crystal, space group, case, method, remark, highest optical phonon frequency at Γ [cm⁻¹], experiment
Sn2Ir2Cd, No. 164, -, HISS, without LO-TO splitting, 205, -
NiCu3, No. 166, -, GGA-PBEsol, without LO-TO splitting, 280, -
Hg2LiBSe4, No. 82, "(001) in-plane biaxial strain of +3%, no out-of-plane cell relaxation", PBE0, without LO-TO splitting, 548, -
La2PTe, No. 123, -, PET-OMat-S (machine-learned potential), without LO-TO splitting, 190, -
τ-AlMn, No. 123, under uniaxial strain of +0.5% in the [100] direction, r²SCAN, without LO-TO splitting, 326, -
TaNbCN, No. 157, -, GGA-PBEsol, without LO-TO splitting, 795, -
Pb16Sr7Ba, No. 6, -, PET-OMat-S (machine-learned potential), without LO-TO splitting, 120, -
Rb2SBr4, No. 139, -, optB88-vdW, without LO-TO splitting, 212, -
Al3Ga2N5, No. 139, 2 GPa, r²SCAN, without LO-TO splitting, 807, -
TeBr3, Cm, at 2 GPa, optB88-vdW, without LO-TO splitting, 215, -
RhGeO4, No. 65, under uniaxial strain of +2% in the [010] direction, MACE-MPA-0 (machine-learned potential), without LO-TO splitting, 650, -
Ca4N2ClI, No. 187, -, GGA-PBEsol, without LO-TO splitting, 485, -
ScF3, No. 221, -, r2SCAN+D3(BJ), without LO-TO splitting, 475, "highest zone-centre phonon 520 cm⁻¹ (powder, infrared absorption band)"
CuIrRuTa, No. 47, -, PET-OMat-S (machine-learned potential), without LO-TO splitting, 211, -
IrAlLi2O4, No. 10, (100) plane strained biaxially by -2%, r²SCAN, without LO-TO splitting, 647, -
AuZnPd2Sc2, No. 38, -, PET-MAD-S 1.6 (machine-learned potential), without LO-TO splitting, 250, -
VHf2S3Se3, No. 146, -, rVV10, without LO-TO splitting, 306, -
AlGaMgSeSTe2, No. 1, (010) plane strained biaxially by +1%, GGA-PBEsol, without LO-TO splitting, 394, -
KIF2, P63/mmc, +3% biaxial strain in the (10-10) plane, WC, without LO-TO splitting, 459, -
Al2AuZn3, R-3m, -, GGA-PBEsol, without LO-TO splitting, 292, -
LuLa2O3, No. 164, -, MACE-MPA-0 (machine-learned potential), without LO-TO splitting, 365, -
Zn4S3Te, No. 160, -, PET-OMAD-S (machine-learned potential), without LO-TO splitting, 335, -
HgBa2Te2F2, No. 115, -, SevenNet-0 (machine-learned potential), without LO-TO splitting, 226, -
CaMgSeS, Amm2, -2.4% uniaxial strain along [010], HSE, without LO-TO splitting, 360, -
Pt5Zr, No. 65, -, SevenNet-0 (machine-learned potential), without LO-TO splitting, 150, -
BaMgCu2V2O8, P-3, -, r²SCAN, without LO-TO splitting, 841, -
Ga2Al2P3Sb, R3m, -, r²SCAN, without LO-TO splitting, 448, -
InVSe2, P-6m2, +0.75% shear strain between [0001] and [1-100], HSE, without LO-TO splitting, 400, -
AsTe2, No. 12, -, PET-OMAD-S+D3(BJ) (machine-learned potential), without LO-TO splitting, 192, -
Ti3Te2Se, R32, on the lattice of Zr3Te2Se, HSE, without LO-TO splitting, 225, -
Al2Mg2S2Se3, No. 164, under uniaxial strain of -4.5% in the [1-100] direction, r2SCAN+D3(BJ), without LO-TO splitting, 588, -
ZnGaPdLa, No. 160, -, PET-OMAD-S (machine-learned potential), without LO-TO splitting, 199, -